First-principles data

We ran PBEsol on WMoN₂ [P6₃/mmc, hexagonal] (+1.5% biaxial strain in the (0001) plane) and found that its volume per atom is 10.1 Å³ per atom. When Tl₂TeI₆ [Fm3̄m, cubic] is calculated with PBEsol, the volume per atom is 39.6 Å³ per atom. Experimentally, Tl2TeI6 (P21/c) has a volume of 40.12 Å³/atom (diffraction). When FeCo3 [Cmmm] (+0.75% uniaxial strain along [001]) is calculated with PBEsol, the volume per atom is 10.7 Å³ per atom. We ran PET-OMat-S (machine-learned potential) on Mn₃Co₃AsSbP [P6̄, hexagonal] and found that its volume per atom is 13.3 Å³ per atom. When Ga4AlPAs4 [R3m] (-2% biaxial strain in the (0001) plane) is calculated with SevenNet-0+D3(BJ) (machine-learned potential), the volume per atom is 21.7 Å³ per atom. We ran PET-MAD-S 1.6 (machine-learned potential) on BaPbW₂O₈ [I4̄, tetragonal] and found that its volume per atom is 15.9 Å³ per atom. We ran PET-OMat-S (machine-learned potential) on fergusonite LuTaO₄ [C2/c, monoclinic] and found that its volume per atom is 12.0 Å³ per atom. In the lab, LuTaO4 (P2/c) shows a volume of 11.92 Å³/atom (diffraction). When ZrSiC₂ [R3m, rhombohedral] (at 2.5 GPa) is calculated with MACE-MPA-0+D3(BJ) (machine-learned potential), the volume per atom is 12.9 Å³ per atom. We ran SevenNet-l3i5 (machine-learned potential) on gamma′-Pt₃Al and found that its volume per atom is 15.1 Å³ per atom. We ran PBE on PbAl₂SnO₆ [R32, rhombohedral] and found that its volume per atom is 11.0 Å³ per atom. We ran SCAN on SnSb [F-43m] and found that its volume per atom is 39.2 Å³ per atom. Experimentally, SnSb (Fm-3m) has a volume of 28.79 Å³/atom (diffraction). We ran SevenNet-l3i5 (machine-learned potential) on CoSbO₄ [I4̄m2, tetragonal] (-1.6% biaxial strain in the (100) plane) and found that its volume per atom is 12.2 Å³ per atom. When GeSi₁₅ [Amm2, orthorhombic] (+1% biaxial strain in the (010) plane) is calculated with r2SCAN, the volume per atom is 20.6 Å³ per atom. We ran r2SCAN on LiAuCl₂ [R3̄m, rhombohedral] (at 9 GPa) and found that its volume per atom is 16.4 Å³ per atom. When InAlSb₂ [F4̄3m, cubic] is calculated with PBEsol, the volume per atom is 31.9 Å³ per atom. We ran r2SCAN on ScInN₂ [R3̄m, rhombohedral] (+1% biaxial strain in the (0001) plane) and found that its volume per atom is 12.2 Å³ per atom.